DFT results

DFT (r2SCAN) run on Na2HgGeS4 [I-42m] (remark: or more) finished: hole effective mass in the heaviest direction = 50 m₀
r2SCAN, from the Fermi surface run on NbS2 [C2/m] finished: mean plasma energy ħω_p = 2.61 eV
DFT (r2SCAN) run on Ag2Zn2ThSiO4(AsO4)2 [I41/acd], temperature: 300 finished: proportion of heat-carrying phonon scattering due to four-phonon interactions in an r2SCAN BTE calculation at 300 K = 10.1 %, κ-weighted median phonon MFP (r2SCAN, BTE, 300 K) = 16.9 nm
DFT (r2SCAN) run on ordered Ge0.2Si0.8C [I-4], (120) face finished: surface energy γ = 3.11 J/m²
DFT (r2SCAN) run on ScWN2 [P6_3/mmc] finished: volume = 10.4 Å³/atom
hybrid DFT (HSE06) run on Cu2ZrTe2Se [C2/m] finished: HSE06 Fermi surface complexity factor for electrons = 2, effective mass m* of electrons along the axis of smallest mass from the HSE06 hybrid functional = 0.37 m₀, HSE06 electron effective mass along the heaviest direction = 3.42 m₀, minimum same-k energy spacing from the lowest conduction band to the next near the conduction band minimum in HSE06 = 0.47 eV, assured electron Fermi-surface complexity factor N_v*K* at the HSE06 level = 2, assured electron density-of-states effective mass (HSE06) = 1.21 m₀
the Boltzmann equation for a metal (on r2SCAN's electron-phonon coupling, with PBEsol's spin-orbit correction) run on CaZrSb [P4/nmm], spin-orbit: if heavy finished: r2SCAN electron-phonon resistivity at 300 K, SOC-corrected where applicable = 27.46 uOhm cm, intrinsic (phonon-limited) resistivity along the easy transport direction at 300 K = 18.69 uOhm cm, maximum-to-minimum directional resistivity ratio = 23.84, electron MFP at 300 K (r²SCAN, incl. SOC correction if any) = 18.3 nm, electron Drude lifetime τ_D at T = 300 K from r2SCAN, with spin–orbit correction if any = 25.5 fs, line resistivity at 8 nm linewidth and 300 K (square cross-section, r2SCAN with any spin-orbit coupling correction) = 41.5 uOhm cm
DFT (r2SCAN) run on 10H-silicon carbide [P3m1], (01-11) face (remark: may be polar) finished: surface energy γ = 3.38 J/m² [measured: SiC (hexagonal, P63mc): mean surface energy 3 J/m²]
r2SCAN+D4 run on TiSe2 (titanium diselenide) [R-3m], (0001) face finished: surface energy γ = 0.09 J/m²
DFT (LDA) run on ErMgHg2 [Fm-3m] finished: G-modulus = 31 GPa, modulus of elasticity = 83 GPa
DFT (r2SCAN) run on SrAlGeBO6 [P2_1/c] finished: theoretical electronic band gap = 4.83 eV
r2SCAN+rVV10 run on AuS (gold monosulfide) [C2/m], temperature: 300 finished: highest principal lattice thermal conductivity (LTC) at 300 K from an r2SCAN phonon BTE calculation = 27.74 W/(m K), mean κ_lat at 300 K with no phonon–isotope scattering (r2SCAN phonon BTE) = 13.43 W/(m K), proportion of heat-carrying phonon scattering due to four-phonon interactions in an r2SCAN BTE calculation at 300 K = 11.9 %, κ-weighted median phonon MFP (r2SCAN, BTE, 300 K) = 50.1 nm, lattice thermal conductivity along the a axis at 300 K from the Boltzmann transport equation with r2SCAN = 2.70 W/(m K), r2SCAN lattice thermal conductivity κ_L in the b direction at 300 K from the phonon Boltzmann equation = 27.74 W/(m K)
DFT (r2SCAN) run on Sc4TiO8 [Amm2] finished: volume = 12.8 Å³/atom
Boltzmann equation in r2SCAN run on Cu3Au3Ta2Se8 [R3m], temperature: 300 finished: mean fractional phonon linewidth at T = 300 K from r²SCAN Boltzmann transport calculations = 5.32 %, fractional contribution of intermode tunnelling to κ_ph at T = 300 K from the phonon Boltzmann equation in r2SCAN = 19.55 %
r2SCAN with the gap of HSE06, with independent particles run on Ga3Mo4Se11 [P321] finished: largest principal refractive index at 1550 nm = 3.25
DFT (r2SCAN) run on Ba2Sn3O8 [C2/m] finished: highest principal lattice thermal conductivity (LTC) at 300 K from an r2SCAN phonon BTE calculation = 8.08 W/(m K)
r2SCAN+rVV10 run on ScSeBr [Pmmn], temperature: 300 finished: κ_L,c(300 K) from DFT (r2SCAN) + phonon BTE = 0.72 W/(m K)
Boltzmann equation in the hybrid HSE06 run on CuAu-ordered Ga0.5Al0.5As [P-4m2], temperature: 300 finished: direction-averaged lattice thermal conductivity κ_lat at 300 K from the HSE06 phonon BTE = 43.51 W/(m K), HSE06-BTE phonon thermal conductivity at 300 K, minimised over all directions = 39.26 W/(m K), κ_L,max/κ_L,min at 300 K (HSE06, BTE) = 1.16, mean frequency-normalised phonon linewidth at 300 K from HSE06 Boltzmann transport = 0.33 %, off-diagonal share of the lattice thermal conductivity at 300 K in an HSE06 BTE calculation = 0.07 % [measured: Ga0.5Al0.5As (alloy, F-43m): thermal conductivity 11 W/(m K) (alloy)]
DFT (r2SCAN) run on CaHgO2 [R-3m] finished: formation energy from the elements = -1.92 eV atom⁻¹
DFT (r2SCAN) run on Bi3Os3O11 [Pn-3] finished: D_calc = 11.15 g/cm³, formation energy ΔE_cp relative to the most competing phases = -11 meV/atom, cohesive energy per atom = 4.90 eV atom⁻¹, DOS at the Fermi level = 0.22 per eV per atom
DFT (r2SCAN) run on Bi12TiO20 [I23] finished: volume = 16.2 Å³/atom [measured: volume 16.09 Å³/atom (293 K, diffraction)]
HSEsol run on alpha-germanium telluride finished: formation energy from the elements = -0.06 eV atom⁻¹ [measured: formation enthalpy -49.5 kJ/mol (powder, 298 K)]
G₀W₀@r2SCAN run on TaP (tantalum phosphide) [P-6m2] finished: inelastic lifetime τ of 2 eV electrons in the G0W0 approximation = 10.6 fs, electron inelastic mean free path λ at 2 eV in the G0W0 approximation = 7.6 nm, electron inelastic mean free path λ at 5 eV in the G0W0 approximation = 1.5 nm, inelastic lifetime τ of 2 eV holes in the G0W0 approximation = 10.8 fs, hot-hole inelastic mean free path λ_h at 2 eV from one-shot GW = 4.2 nm
DFT (r2SCAN) run on LaScPd2Bi2 [R3m] finished: G-modulus = 35 GPa, modulus of elasticity = 93 GPa